| Compound | Space group | Case | Functional | Result | experiment |
|---|---|---|---|---|---|
| Hf3 S5 Te1 | No. 157 | - | HSE12 | calculated smallest direct gap 2.256 eV; hole mass (harmonic mean over directions) 0.384 m_e | - |
| Ca2CdBi2 | Cmc21 | - | HISS | calculated smallest direct gap 0.639 eV | - |
| Ca2 O5 W1 | No. 5 | (001) face, film 10.7 angstroms in thickness | HSEsol | calculated smallest direct gap 5.248 eV | - |
| As3 In4 P1 | No. 8 | (010) face, film 10.7 angstroms in thickness | r2SCAN | calculated smallest direct gap 1.071 eV | - |
| Cl1 S1 Sc1 | No. 59 | two-dimensional (2D) nanosheet, N = 3 layers | GW (G₀W₀@r²SCAN) | calculated smallest direct gap 4.074 eV | - |
| F4 Tl2 Zn1 | No. 139 | (100) face, film 8.2 angstroms in thickness | r2SCAN | calculated smallest direct gap 4.442 eV | - |
| Cr1 K1 Li1 O4 | No. 82 | (100) face, film 11.0 angstroms in thickness | HSE06 | calculated smallest direct gap 4.235 eV | - |
| Ga1 N2 Y1 | No. 156 | (11-20) face, film 7.0 angstroms in thickness | rVV10 | calculated smallest direct gap 1.338 eV | - |
| Cs2 Sb1 | No. 62 | (110) face, film 8.8 angstroms in thickness | HSE06 | calculated smallest direct gap 0.170 eV | - |
| S4 Sn1 Zr1 | No. 11 | two-dimensional (2D) nanosheet, N = 2 layers | LDA | calculated smallest direct gap 1.346 eV | - |
| Li2ZrO3 | Cmmm | (010) surface, 19.0 Å film | HSE06 | calculated smallest direct gap 5.801 eV | bulk Li2ZrO3 (C2/c): smallest direct gap = 5.5 eV (powder, UV-vis diffuse reflectance) |
| Cd1 S5 Zn4 | No. 44 | - | HISS | calculated smallest direct gap 3.418 eV; hole mass (harmonic mean over directions) 0.494 m_e | Cd1 S5 Zn4 (alloy, F-43m): band gap = 3.25 eV (film, 190 nm, optical absorption) |
| LaInOSe2 | P4/nmm | (101) surface, 7.8 Å film | PBEsol | calculated smallest direct gap 1.317 eV | - |
| F1 N1 Sr2 | No. 227 | - | HSE06 | calculated smallest direct gap 2.488 eV | - |
| Ba1 Sn2 Te3 | No. 15 | (010) face, film 9.9 angstroms in thickness | HSE06 | calculated smallest direct gap 1.315 eV | - |
| Pt3 S2 Se6 Sn1 | No. 6 | two-dimensional (2D) nanosheet, 1-layer slab | HSE06+D3 | calculated smallest direct gap 1.791 eV | - |
| ZnP2 | Pna21 | (100) surface, 9.2 Å film | HISS | calculated smallest direct gap 2.684 eV | bulk ZnP2 (P41212): smallest direct gap = 2.46 eV (optical spectra) |
| Cu2 S4 Si1 Sr1 | No. 121 | (100) face, film 6.1 angstroms in thickness | HSE03 | calculated smallest direct gap 2.337 eV | bulk Cu2 S4 Si1 Sr1 (P31): smallest direct gap = 3.4 eV (powder, diffuse reflectance) |
| rutile GeO2 | No. 136 | (100) face, film 8.9 angstroms in thickness | LDA | calculated smallest direct gap 2.185 eV | bulk GeO2 (rutile, P42/mnm): band gap = 4.68 eV |
| Cd1 Mg2 S3 | No. 43 | (010) face, film 6.0 angstroms in thickness | r2SCAN | calculated smallest direct gap 3.174 eV | - |
| trigonal K2SiH6 | - | (11-20) face, film 7.9 angstroms in thickness | PBEsol | calculated smallest direct gap 1.210 eV | - |
| CdAlAsSe | R3m | (11-20) surface, 8.2 Å film | PBEsol | calculated smallest direct gap 1.671 eV | - |
| F8 Ge2 Sn1 | No. 12 | two-dimensional (2D) nanosheet, 1-layer slab | HSE06 | calculated smallest direct gap 4.904 eV; hole mass (harmonic mean over directions) 2.425 m_e | - |
| NaLi4NBr2 | R-3m | (11-20) surface, 9.5 Å film | HSE12s | calculated smallest direct gap 2.106 eV | - |